According to r2SCAN, Al5P3As2 (space group I-4m2) (-0.75% biaxial strain in the (110) plane) has a strain normal to the (110) plane of 0.717 %.
According to EAM (force field), monoclinic Au3 Pd1 (space group C2/m) (+0.8% biaxial strain parallel to (100)) has a volume of 16.5 Å³ per atom.
According to r²SCAN+D3(BJ), hexagonal Nb1 Re1 S2 Se2 (space group P6̄m2) ((0001) biaxial strain, ε_∥ = +3%, ε_⊥ = 0) has a density of states within about 0.2 eV of the Fermi level of 0.675 states/eV per atom, an energy relative to the unstrained cell of 26.20 meV/atom and a mean in-plane stress, positive in tension of 6.819 GPa.
At the PBE level, tetragonal N2 Nb1 Ti1 (space group I4₁/amd) shows an energy of formation of -1.36 eV per atom.
At the PBE+U level, monoclinic Li1 Ni1 O4 Ti1 (space group C2/c) shows a net moment of 0.14 μB per atom.
According to PBEsol, monoclinic Ba2 La1 O6 Sb1 (space group C2/m) (remark: doubtful: it includes the strain energy of another functional's geometry) has an energy relative to the R-3 structure of -0.06 meV/atom.
At the mBJ level, orthorhombic Bi1 O6 Sr2 Ta1 (space group Pmm2) (in the Ba₂BiTaO₆ lattice) (remark: doubtful) shows a hole mass (harmonic mean over directions) of 1.191 m_e.
According to PET-OMAD-S (machine-learned potential), cubic Lu1 S1 (space group F4̄3m) has an energy of formation of -1.53 eV per atom. Measurements on Lu1 S1 (Fm-3m) find a formation enthalpy of -416.6 kJ/mol, or -2.159 eV/atom (powder, 298 K, Knudsen effusion mass spectrometry with Gibbs-Duhem integration).
According to HSE03, Pb2ZrTiO6 (space group Imm2) (+1.5% shear strain between [001] and [010]) has a calculated band gap of 3.59 eV.
At the r2SCAN level, cubic Pd1 Se1 (space group Fm3̄m) shows a volume of 18.1 Å³ per atom. Measurements on Pd1 Se1 (P42/mbc) find a volume of 19.50 Å³/atom (153 K, diffraction).
According to SevenNet-0 (machine-learned potential), Nb3HfO8 (space group C222) (remark: doubtful: it relaxed to a cell whose proportions differ from the given one's by over 8%; without LO-TO splitting) has a top optical phonon of 653 cm⁻¹.
At the PBE level, orthorhombic Bi1 Ta1 Te4 (space group Pmn2₁) (+0.8% biaxial strain parallel to (001)) shows a calculated band gap of 0.00 eV.